{"formula": "NbB4", "sg": "Immm", "xc": "optB88-vdW", "formation energy [eV per atom]": -0.09}
{"formula": "gamma-trigermanium tetranitride", "sg": "Fd-3m", "case": "-2.4% biaxial strain in the (110) plane, other dimensions held", "xc": "r2SCAN meta-GGA", "photon energy at which the absorption coefficient reaches 10 μm⁻¹ [eV]": 4.718, "power reflection coefficient at 589 nm [%]": 18.23, "refractive index n (λ = 589 nm)": 2.490, "imaginary part of the refractive index at 589 nm": 0.000, "refractive index n (λ = 193 nm)": 3.126, "imaginary part of the refractive index at 193 nm": 0.785, "measured": "unstrained Ge3N4 (Fd-3m): refractive index 2.4 (Brillouin scattering combined with laser ultrasonics)"}
{"formula": "Cr7Al", "sg": "I4/mmm", "xc": "DFT (PBEsol)", "computed electronic band gap [eV]": 0.00}
{"formula": "LiCo2IO6", "sg": "R3", "case": "+1.5% biaxial strain in the (10-10) plane", "xc": "CHGNet 0.3.0 (machine-learned potential)", "remark": "doubtful: the cells may differ in a second way, such as a distortion that only some of them made, so their differences needn't come from the stated change", "mean atomic volume [Å^3/atom]": 10.8}
{"formula": "Mg3Hg3S4Se2", "sg": "P3m1", "xc": "HSE06 hybrid DFT", "computed electronic band gap [eV]": 1.15}
{"formula": "L12 Au3Cu", "case": "+1% biaxial strain in the (110) plane", "xc": "r2SCAN meta-GGA", "remark": "doubtful", "DOS near EF (about ±0.2 eV) [states/eV per atom]": 0.315, "average Fermi velocity [10⁵ m/s]": 9.062}
{"formula": "Pd4PtSe", "sg": "C2/m", "xc": "DFT (PBEsol)", "DOS near EF (about ±0.2 eV) [states/eV per atom]": 0.743}
{"formula": "Ba3GaO4F", "sg": "I4/mcm", "xc": "r2SCAN meta-GGA", "mean atomic volume [Å^3/atom]": 17.0}
{"formula": "Ba2Zn7Ga", "sg": "P-4m2", "xc": "optPBE-vdW", "mean atomic volume [Å^3/atom]": 23.1}
{"formula": "MoCo4Cu", "sg": "I422", "xc": "DFT-LDA", "power reflection coefficient at 589 nm [%]": 59.44, "refractive index n (λ = 589 nm)": 3.741, "imaginary part of the refractive index at 589 nm": 3.796, "refractive index n (λ = 193 nm)": 1.187, "imaginary part of the refractive index at 193 nm": 2.149}
{"formula": "ScGeIO6", "sg": "P312", "xc": "MS-B86bl", "remark": "doubtful: the cell's symmetry or starting geometry may have kept it from a lower structure", "average electron effective mass [mₑ]": 0.72}
{"formula": "FeCu2", "sg": "P21/m", "xc": "EAM (force field)", "remark": "not the ground state", "mean atomic volume [Å^3/atom]": 11.9}
{"formula": "Zr4FeCo", "sg": "I422", "xc": "DFT (PBEsol)", "power reflection coefficient at 589 nm [%]": 63.91, "refractive index n (λ = 589 nm)": 3.253, "imaginary part of the refractive index at 589 nm": 4.239, "refractive index n (λ = 193 nm)": 1.013, "imaginary part of the refractive index at 193 nm": 2.347}
{"formula": "Cs2CuH4", "sg": "I4/mmm", "xc": "DFT (PBEsol)", "DOS near EF (about ±0.2 eV) [states/eV per atom]": 0.456, "spin polarisation of the electronic states near the Fermi level [%]": 3.60, "maximum local spin moment [μB]": 0.129}
{"formula": "Ta3Pd2", "sg": "I4/mmm", "xc": "r2SCAN meta-GGA", "DOS near EF (about ±0.2 eV) [states/eV per atom]": 0.657}
{"formula": "CFN", "sg": "Imm2", "xc": "rVV10", "computed Eg (direct) [eV]": 5.798}
{"formula": "BeCdHg4Zn2Te8", "sg": "Cm", "case": "at 1 GPa", "xc": "r2SCAN meta-GGA", "mean atomic volume [Å^3/atom]": 31.3}
{"formula": "C9H4ClN3S2", "sg": "P21/c", "xc": "r2SCAN+D3(BJ)", "average electron effective mass [mₑ]": 5.26}
{"formula": "Zn6S2Te3Se", "sg": "P1", "case": "at 4 GPa", "xc": "PBEsol+D3(BJ)", "computed Eg (direct) [eV]": 1.273}
{"formula": "TaNb2TiCo8", "sg": "P3m1", "xc": "DFT (PBEsol)", "min. optical phonon freq. at Γ (imag. as negative) [cm⁻¹]": 39.91}
{"formula": "Hf8Cr", "sg": "I4/mmm", "xc": "DFT (PBEsol)", "remark": "without LO-TO splitting", "top zone-centre optical mode [cm⁻¹]": 188}
{"formula": "octafluoronaphthalene (C10F8)", "case": "+0.8% uniaxial strain along [010]", "xc": "HISS", "computed electronic band gap [eV]": 4.27}
{"formula": "Sr2CuH6", "sg": "P-3m1", "xc": "mBEEF", "mean atomic volume [Å^3/atom]": 11.6}
{"formula": "ordered In0.6Al0.2Ga0.2P0.2As0.8", "sg": "C2", "case": "-4.5% biaxial strain in the (100) plane, other dimensions held", "xc": "DFT (PBEsol)", "E_strained − E_unstrained [meV atom⁻¹]": 51.96, "average of the two in-plane principal stresses (tension taken as positive) [GPa]": -7.865}